DFT results

According to PBEsol, Sc₂GeO (#194) has a density of states within about 0.2 eV of the Fermi level of 0.465 states/eV per atom, a shear modulus (Hill average) of 77.30 GPa, a Young's modulus (Hill average) of 193.1 GPa, an elastic constant C11 of 206.2 GPa, an elastic constant C12 of 70.69 GPa and an elastic constant C13 of 92.03 GPa.
At the r²SCAN level, Pt₂TaAg (#25) shows a density of states within about 0.2 eV of the Fermi level of 0.535 states/eV per atom, a mean Fermi velocity of 5.588 10⁵ m/s, a Drude plasma energy (mean over directions) of 5.625 eV and a resistivity times mean free path, ρλ (mean over directions) of 10.01 10⁻¹⁶ Ω m².
At the HSE06 level, NbNi2Si3 (P-4m2) (on the lattice of VNi2Si3) shows a density of states within about 0.2 eV of the Fermi level of 0.295 states/eV per atom.
According to r²SCAN, Al₄BAs₃Bi₂ (#160) (lattice fixed to that of Al₄BAs₃Sb₂) has a density of states within about 0.2 eV of the Fermi level of 0.059 states/eV per atom.
At the BEEF-vdW level, SnHfSi₂CGe₃ (#8) shows a density of states within about 0.2 eV of the Fermi level of 0.205 states/eV per atom.
At the optB88-vdW level, Ta2ZrWC3 (R3m) shows a density of states within about 0.2 eV of the Fermi level of 0.428 states/eV per atom.
At the LDA level, FeGa (Cmcm) (remark: not the ground state) shows a density of states within about 0.2 eV of the Fermi level of 1.045 states/eV per atom, a mean Fermi velocity of 2.268 10⁵ m/s, a spin polarisation near the Fermi level of -56.44 % and a largest spin moment on one atom of 1.508 μB.
According to LDA, Cu₄ZrLi (#216) has a density of states within about 0.2 eV of the Fermi level of 0.593 states/eV per atom.
According to r2SCAN-L, GaHfCo₂ (#123) (+1.5% equibiaxial strain in (001)) has a density of states within about 0.2 eV of the Fermi level of 0.872 states/eV per atom, a mean Fermi velocity of 2.465 10⁵ m/s and a mean in-plane stress, positive in tension of 2.322 GPa.
At the r²SCAN level, La2AgCuSi2 (P-6m2) shows a density of states within about 0.2 eV of the Fermi level of 0.412 states/eV per atom, a Drude plasma energy (mean over directions) of 2.105 eV, a Drude plasma energy (in the basal plane) of 2.510 eV, a resistivity times mean free path, ρλ (mean over directions) of 48.10 10⁻¹⁶ Ω m² and a resistivity times mean free path, ρλ (in the basal plane) of 35.25 10⁻¹⁶ Ω m².
At the PBEsol level, Cu₂AgAsO₄ (#121) shows a density of states within about 0.2 eV of the Fermi level of 0.812 states/eV per atom.
At the r²SCAN level, SiNbC₂ (#141) shows a density of states within about 0.2 eV of the Fermi level of 0.385 states/eV per atom.
At the HSE06 level, Ba₂As (#139) (+1.5% equibiaxial strain in (100)) shows a density of states within about 0.2 eV of the Fermi level of 0.359 states/eV per atom, an energy relative to the unstrained cell of 3.732 meV/atom and a mean in-plane stress, positive in tension of 1.062 GPa.
According to LDA (VWN), Pb₄AgAu (#123) has a density of states within about 0.2 eV of the Fermi level of 0.607 states/eV per atom.
At the SOGGA level, In3GaS4Te2 (Cm) shows a density of states within about 0.2 eV of the Fermi level of 0.079 states/eV per atom.
At the HISS+SOC level, ZnCoHf₂Ge₂ (#156) shows a density of states within about 0.2 eV of the Fermi level of 0.406 states/eV per atom.
At the HSEsol level, Au3Sn2In (P-6m2) shows a density of states within about 0.2 eV of the Fermi level of 0.275 states/eV per atom.
At the WC level, Zr2VGa3 (R-3m) shows a density of states within about 0.2 eV of the Fermi level of 0.863 states/eV per atom, a spin polarisation near the Fermi level of -4.30 % and a largest spin moment on one atom of 0.374 μB.
At the LDA level, Mo₃Ta₃Ge₂Si (#189) shows a density of states within about 0.2 eV of the Fermi level of 0.352 states/eV per atom.
According to r²SCAN, PdPt₂Co (#123) has a density of states within about 0.2 eV of the Fermi level of 0.816 states/eV per atom, a mean Fermi velocity of 4.879 10⁵ m/s, a spin polarisation near the Fermi level of -46.63 % and a largest spin moment on one atom of 2.247 μB.
At the r²SCAN level, hexagonal CoMnGe (uniaxially strained by +3% along [112̄0], zero transverse strain) shows a density of states within about 0.2 eV of the Fermi level of 0.380 states/eV per atom, a spin polarisation near the Fermi level of 2.28 %, a largest spin moment on one atom of 3.709 μB, an energy relative to the unstrained cell of 9.554 meV/atom and a uniaxial stress, positive in tension of 7.879 GPa. Measurements on CoMnGe (hexagonal Ni2In-type, P63/mmc) find an ordered moment of 2.4 μB (for Mn, NMR).
At the LDA level, PtIrMoW (#47) shows a density of states within about 0.2 eV of the Fermi level of 0.606 states/eV per atom and a mean Fermi velocity of 4.922 10⁵ m/s.
At the vdW-DF-cx level, ScRhNiCd (F-43m) shows a density of states within about 0.2 eV of the Fermi level of 0.589 states/eV per atom and a mean Fermi velocity of 3.569 10⁵ m/s.
At the SOGGA level, MgFeO2 (P4/mmm) shows a density of states within about 0.2 eV of the Fermi level of 0.568 states/eV per atom, a mean Fermi velocity of 2.329 10⁵ m/s, a spin polarisation near the Fermi level of -84.08 % and a largest spin moment on one atom of 3.573 μB.
According to PBEsol, PtGe (C2/m) (at 2 GPa) has a density of states within about 0.2 eV of the Fermi level of 0.405 states/eV per atom.
At the PBEsol+D3 level, CuHgCa₂P₂ (#187) shows a density of states within about 0.2 eV of the Fermi level of 0.503 states/eV per atom.
According to WC, TiV2Ru (F-43m) has a density of states within about 0.2 eV of the Fermi level of 1.161 states/eV per atom and a mean Fermi velocity of 3.745 10⁵ m/s.
At the WC level, Ru₅NiTi (#123) shows a density of states within about 0.2 eV of the Fermi level of 1.274 states/eV per atom.
At the HSE06 level, CuPd₃Fe₂ (#123) shows a density of states within about 0.2 eV of the Fermi level of 0.293 states/eV per atom, a spin polarisation near the Fermi level of -37.16 % and a largest spin moment on one atom of 3.542 μB.
At the rSCAN level, CrAl (Pm-3m) (remark: not the ground state) shows a density of states within about 0.2 eV of the Fermi level of 0.324 states/eV per atom, a mean Fermi velocity of 4.502 10⁵ m/s, a spin polarisation near the Fermi level of -57.39 % and a largest spin moment on one atom of 2.627 μB.
At the HSEsol level, MgCu4S3Te2 (R3m) shows a density of states within about 0.2 eV of the Fermi level of 0.561 states/eV per atom.
According to PBEsol, LaBaTe₂ (#166) (-1% equibiaxial strain in (0001)) has a density of states within about 0.2 eV of the Fermi level of 0.493 states/eV per atom, a mean Fermi velocity of 5.351 10⁵ m/s, an energy relative to the unstrained cell of 1.175 meV/atom and a mean in-plane stress, positive in tension of -0.539 GPa.